Calculated properties

compound, symmetry, system, measured, functional, result
CaCdClIO2Pb, "Cm, No. 8", -, -, DFT (r2SCAN), unit cell dimension a 12.61 Å; cell parameter along the b axis 3.981 Å; unit cell dimension c 7.639 Å; crystal density 5.633 g/cm3; mean nearest-neighbour distance 2.415 Å; interaxial angle β in the conventional cell 121.6 deg
Cd5Se2Te4Zn, "P3m1, No. 156", -, -, DFT-PBEsol, ΔEf -0.4 eV atom⁻¹
AlMn, "Pm-3m, No. 221", "ε_biax = +1.6% in the (110) plane, all other strains zero", -, optPBE-vdW, computed energy band gap 0.0 eV
LiCuGa2Se4, I-42m, +1% uniaxial strain along [100], -, DFT-PBEsol, volume 22 Å3/atom
CuSSbSi, "R3m, No. 160", -, -, PET-OMAD-S (machine-learned potential), Voigt–Reuss–Hill shear modulus 30.03 GPa; E_VRH 78.25 GPa; elastic modulus C11 119.6 GPa; elastic modulus C12 45.54 GPa; elastic modulus C13 32.36 GPa; elastic modulus C33 135.6 GPa
ordered CuAlSe0.5S1.5, "C2, No. 5", -, -, DFT-PBEsol, longitudinal wave velocity of the polycrystalline aggregate 5.796 km/s; transverse elastic wave velocity in the polycrystal 2.957 km/s; Debye temperature (elastic) 371.0 K
Br4Cs2Pb, "C2/m, No. 12", (010)-plane biaxial strain: +2%, -, DFT-PBEsol, E_strained − E_unstrained 2.525 meV per atom; mean biaxial stress (tension positive) 0.513 GPa
L12 HfIr3, -, pressurized to 2 GPa, HfIr3 (Pm-3m) at ambient pressure: volume 15.23 Å³/atom (diffraction), TM, volume 15 Å3/atom